DFT results

Task: estimate the hybrid DFT (HSE06) result for rhombohedral ZnAlSbTe (space group #160).
Answer: calculated minimum direct band gap 2.05 eV and calculated electronic band gap Eg with SOC included 1.81 eV

In experiments on BaF2 (Fm-3m), the smallest direct gap is 11.0 eV (fluorite, single crystal, Γ15-Γ1 interband transition, above exciton peak, reflection spectra).
Task: estimate the hybrid DFT (HSE06) result for cubic barium fluoride (space group #225).
Answer: calculated minimum direct band gap 8.87 eV

Q: What does hybrid DFT (HSE06) give for orthorhombic Cd2ZnS3 (space group #44)?
A: The calculated minimum direct band gap is 2.37 eV.

Q: What does hybrid DFT (HSE06) give for barite-type calcium sulfate?
A: The calculated minimum direct band gap is 8.16 eV.

Experimentally, Cd0.25Zn0.75S (alloy, P63mc) has a band gap of 3.2 eV (film, optical absorption).
Task: estimate the hybrid DFT (HSE06) result for cubic ordered Cd0.25Zn0.75S (space group #215).
Answer: calculated minimum direct band gap 2.88 eV, ρ 4.27 g/cc and E_hull (compound itself excluded from the hull) 16 meV per atom

Task: estimate the hybrid DFT (HSE06) result for monoclinic Zr6Nb2O17 (space group #5).
Answer: calculated minimum direct band gap 4.55 eV

Q: What does hybrid DFT (HSE06) give for tetragonal KCaP (space group #129)?
A: The calculated minimum direct band gap is 2.63 eV.

Task: estimate the hybrid DFT (HSE06) result for CaTa2O6 (space group Pbcn).
Answer: calculated minimum direct band gap 6.08 eV, ρ 7.23 g/cc and E_hull (compound itself excluded from the hull) 20 meV per atom